First-principles data

Formula, Space group, Case, Theory, Remark, Result, expt.
Ni2Cu3, C2/m, "(001) facet, 12.0 Å film", r2SCAN+rVV10, -, theoretical band gap 0.0 eV, -
Nb5Te4, I4/m, "(001) facet, 3.6 Å film", GGA-PBEsol, -, mean distance to the nearest neighbour 2.699 Å; distance between the film's outermost nuclei 2.976 Å; shortest distance between two atoms 2.658 Å, -
KNaH2Se2, Pm, -, r²SCAN, -, volume 23 Å³ per atom, -
ZnSe, -, "thin (110)-oriented layer, about 12 Å thick, with Te for the outermost Se", GLLB-SC, -, theoretical smallest direct gap 2.302 eV, -
xenotime-type LaPO4, -, -, GGA-PBEsol, -, static dielectric constant 10, "LaPO4 (P21/c): static permittivity = 11.1 (ceramic, microwave frequency)"
AlSb, F-43m, "(110) facet, 15.2 Å film", GGA-PBEsol, -, mean distance to the nearest neighbour 2.660 Å; distance between the film's outermost nuclei 13.62 Å; shortest distance between two atoms 2.640 Å, -
Rb2LiInCl6, Fm-3m, -, GGA-PBEsol, -, static dielectric constant 13, -
CsBrF6, R-3, "(11-20) facet, 4.0 Å film", HSE06@PBE, -, theoretical band gap 5.0 eV, -
CaCuO2, P4/mmm, "neutral O vacancy, 32-atom cell, from the pure elements", vdW-DF2, doubtful: it includes the strain energy of another functional's geometry, formation energy 2.4 eV, -
beta-Co, -, -, LDA, -, elastic constant C12 221.5 GPa; elastic constant C44 171.8 GPa; Poisson's ratio (Hill average) 0.303; longitudinal speed of sound in a polycrystal 6.692 km/s; transverse speed of sound in a polycrystal 3.556 km/s; elastic Debye temperature 547.6 K, "C12 = 160 GPa (298 K), C44 = 92 GPa (298 K), Poisson's ratio = 0.337 (β (fcc), 298 K), Debye temperature = 410 K (cubic); Co (P63/mmc): longitudinal speed of sound = 5.88 km/s (293 K); Co (fcc + hcp): transverse speed of sound = 2.98 km/s (polycrystal, cast, mixed 33% fcc and 67% hcp)"
In2GaAlO6, R3, -, vdW-DF-cx, doubtful: it includes the strain energy of another functional's geometry, energy of mixing from Ga3AlO6 and In3AlO6 in the R3 structure 0.142 meV/atom, -
Ga4PAs2Sb, Pmm2, "neutral arsenic-on-antimony antisite, 32-atom cell, from the pure elements", GGA-PBEsol, -, formation energy -0.6 eV, -